First-principles data

| crystal | space group | theory | cell volume per atom [Å³ per atom] | expt. |
|---|---|---|---|---|
| TiSc₂NiO₆ | R3, #146 | r²SCAN+U | 10.9 | - |
| WVB | Pnma, #62 | r2SCAN | 11.2 | - |
| LiEuH3 | Pm-3m | r²SCAN+rVV10 | 10.2 | volume 10.87 Å³/atom (diffraction) |
| Mg₄Li₂GeAs₂ | P-3m1, #164 | r2SCAN | 20.4 | - |
| Cu2MgO4 | Fd-3m | PBEsol | 10.2 | - |
| Th₂CN | I4₁/amd, #141 | r2SCAN | 18.4 | - |
| CaRbSb | P4/nmm, #129 | r²SCANh | 41.1 | - |
| Pt₄Na₃K₅As₈ | Pmm2, #25 | r²SCAN+rVV10 | 24.8 | - |
| PuPt2 | Fd-3m | PBE | 19.2 | volume 18.53 Å³/atom (diffraction) |
| ordered AsTe₀.₅Se₀.₅ | P2₁/m, #11 | vdW-DF-cx | 24.6 | - |
| MgTa4H6 | P-1 | r2SCAN | 9.6 | - |
| paraelectric SbSI | - | r²SCAN+rVV10 | 30.1 | volume 29.73 Å³/atom (diffraction) |